Computed values

RPBE run on BiPbLi2 in Fm-3m, compare: mixture finished: volume calculated with the RPBE functional = 24.30 Å^3/atom, ΔEf (RPBE) = -0.327 eV per atom
RPBE run on CoSrSi3 in I4mm, compare: mixture finished: volume calculated with the RPBE functional = 17.43 Å^3/atom, ΔEf (RPBE) = -0.353 eV per atom
RPBE run on AlRuFe2 in F-43m, compare: mixture finished: volume calculated with the RPBE functional = 13.13 Å^3/atom, ΔEf (RPBE) = -0.220 eV per atom, RPBE max. site moment = 2.69 Bohr magnetons
RPBE run on BaSn3 in P63/mmc, compare: mixture finished: volume calculated with the RPBE functional = 33.85 Å^3/atom, ΔEf (RPBE) = -0.427 eV per atom; vs measured: volume 30.93 Å³/atom (120 K, diffraction), formation enthalpy -189 kJ/mol (from Ba and grey Sn)
RPBE run on Ag2TeO3 in P21/c, compare: mixture finished: volume calculated with the RPBE functional = 25.06 Å^3/atom, ΔEf (RPBE) = -0.477 eV per atom; vs measured: volume 15.13 Å³/atom (diffraction)
RPBE run on B1 HfN, compare: structure finished: volume calculated with the RPBE functional = 11.96 Å^3/atom, ΔEf (RPBE) = -1.464 eV per atom; vs measured: volume 11.53 Å³/atom (diffraction), formation enthalpy -369.4 kJ/mol, or -1.914 eV/atom (NaCl type)
RPBE run on InCdNi3S2 in R-3m, compare: mixture finished: volume calculated with the RPBE functional = 17.38 Å^3/atom, ΔEf (RPBE) = -0.339 eV per atom
RPBE run on WTcIr2 in Pmm2, compare: structure finished: volume calculated with the RPBE functional = 14.91 Å^3/atom, ΔEf (RPBE) = -0.329 eV per atom